DFT results

We ran r²SCAN+rVV10 on GaAs (gallium arsenide) and found that its volume is 22.5 Å³ per atom. In experiments on it, the volume is 22.59 Å³/atom (diffraction).
We ran r²SCAN on chalcopyrite CuAlS₂ and found that its volume is 18.3 Å³ per atom. In experiments on it, the volume is 18.57 Å³/atom (diffraction).
We ran r²SCAN on orthorhombic VAl intermetallic in Cmmm, no. 65 and found that its volume is 14.5 Å³ per atom.
When Mo₆Co₇ mu phase is calculated with r²SCAN, the volume is 12.8 Å³ per atom. Measurements on it find a volume of 12.90 Å³/atom (diffraction).
We ran r²SCAN on hexagonal Zr₆MnBi₂ intermetallic in P-62m, no. 189 and found that its volume is 22.7 Å³ per atom.
We ran r²SCANh on tetragonal VMo₂O₆ (vanadium molybdenum oxide) in P4₂/mnm, no. 136 and found that its volume is 10.6 Å³ per atom.
We ran r²SCAN on tetragonal Li₄TiS₄ (lithium titanium sulfide) in I-42m, no. 121 and found that its volume is 20.5 Å³ per atom.
We ran r²SCAN on monoclinic MgP₄ (magnesium phosphide) in P2₁/c, no. 14 and found that its volume is 19.7 Å³ per atom. Measurements on MgP4 (P21/c) find a volume of 19.46 Å³/atom (diffraction).